When Zn2Hg4MgSe7 in Imm2 is calculated with SG4, the V/N is 27 A^3/atom.
We ran DFT-PBEsol on IrRbF6 in R-3m and found that its V/N is 16 A^3/atom.
When RuFe2ZnC in P4/mmm (+1.2% uniaxial strain along [001]) is calculated with WC, the V/N is 11 A^3/atom.
When AgLa2LiO2S2 in P-4m2 is calculated with DFT-HSE06, the V/N is 18 A^3/atom.
We ran r2SCAN+rVV10 on SiH4 in I-43m (under biaxial strain of -1.6% in the (111) plane) and found that its V/N is 12 A^3/atom.
We ran SevenNet-l3i5 (machine-learned potential) on α-GaAgO2 in R-3m (under biaxial strain of +0.75% in the (0001) plane) and found that its V/N is 13 A^3/atom. Experimentally, unstrained GaAgO2 (Pna21) has a volume of 13.59 Å³/atom (293 K, diffraction).
We ran DFT-r2SCAN on Zr3PtNiMnAl3 in P-6 and found that its V/N is 16 A^3/atom.
We ran DFT-r2SCAN on Pt6PdFe5 in Immm and found that its V/N is 14 A^3/atom.
We ran HSE06+D3 on HfS3 in Cmcm (under biaxial strain of +1% in the (010) plane) and found that its V/N is 21 A^3/atom.
When CrWP8 in C2 is calculated with PET-OMat-S (machine-learned potential), the V/N is 16 A^3/atom.
When Rh (under biaxial strain of +1% in the (110) plane) is calculated with GFN1-xTB (tight binding), the V/N is 14 A^3/atom. In experiments on unstrained Rh (Fm-3m), the volume is 13.75 Å³/atom (diffraction).
When NbPb2O4 in I4/mmm is calculated with DFT (LDA), the V/N is 15 A^3/atom.
When UCs2O2Cl4 in C2/m is calculated with DFT-PBEsol, the V/N is 29 A^3/atom. Experimentally, it has a volume of 28.39 Å³/atom (20 K, diffraction).
We ran r2SCAN+D3(BJ) on SnS2O6 in P-3m1 and found that its V/N is 14 A^3/atom.
We ran DFT-r2SCAN on NbGeC2 in P3m1 and found that its V/N is 13 A^3/atom.
We ran DFT-PBEsol on Ni2PtCoSi4 in Amm2 (ordering with Amm2 symmetry, 50% of pairs unlike) (remark: doubtful: it relaxed to a cell whose proportions differ from the given one's by over 8%) and found that its V/N is 12 A^3/atom.
We ran DFT-PBEsol on InPdPt2Mg4 in R-3m and found that its V/N is 17 A^3/atom.
We ran r2SCAN+D3(BJ) on HfZrTiTe6 in Cm (+1% uniaxial strain along [010]) and found that its V/N is 30 A^3/atom.
When CaLaAuGa in P42/mmc is calculated with PET-OMat-S (machine-learned potential), the V/N is 26 A^3/atom.
We ran HSEsol on Lu2AsO2 in I4/mmm and found that its V/N is 17 A^3/atom.
We ran DFT-r2SCAN on t-HfO2 and found that its V/N is 11 A^3/atom. Measurements on HfO2 (P21/c) find a volume of 11.53 Å³/atom (diffraction).
We ran DFT-r2SCAN on Ba2PdAg3Ga4 in P-4m2 and found that its V/N is 23 A^3/atom.
We ran DFT-r2SCAN on Ni12PtFe3 in P4/mmm and found that its V/N is 11 A^3/atom.
When SnPbS2 in Amm2 (under biaxial strain of -1% in the (001) plane) is calculated with r2SCAN+rVV10, the V/N is 24 A^3/atom.
We ran DFT-HSE06 on antiperovskite SnSr3O and found that its V/N is 27 A^3/atom.
We ran DFT-PBEsol on GdH3 in P63/mmc (under biaxial strain of +1% in the (0001) plane) and found that its V/N is 10 A^3/atom. As measured, unstrained GdH3 (P-3c1) has a volume of 10.13 Å³/atom (diffraction).
We ran PBEsol+D3(BJ)-ATM on 1T-NbTe2 in P-3m1 (under uniaxial strain of -2.4% in the [11-20] direction) and found that its V/N is 24 A^3/atom. Measurements on unstrained NbTe2 (C2/m) find a volume of 26.20 Å³/atom (diffraction).
When Ag8Zr in I4/mmm is calculated with SevenNet-l3i5 (machine-learned potential), the V/N is 19 A^3/atom.
When FeK2Se2 in Ibam is calculated with PET-OMat-S (machine-learned potential), the V/N is 30 A^3/atom.
When AgBr4 in C2/m is calculated with rev-vdW-DF2, the V/N is 34 A^3/atom.
When NiGeTe2 in P4/nmm is calculated with rev-vdW-DF2, the V/N is 24 A^3/atom.
We ran PET-OMat-S (machine-learned potential) on Ir3PdGe2 in P-6m2 and found that its V/N is 15 A^3/atom.